Calculated properties

formula & space group & case & functional & result & expt. \\
\hline
SrAg$_{9}$Ga$_{2}$ & No. 141 & (2 1 1) surface & r2SCAN & surface energy per unit area 0.9 J/m2 & - \\
Ge4Se3S & Pmn21 & - & HSE06 & calculated electronic band gap 1.2 eV & GeS0.25Se0.75 (alloy, Pnma): band gap = 1.27 eV (nanostructure, diffuse reflectance) \\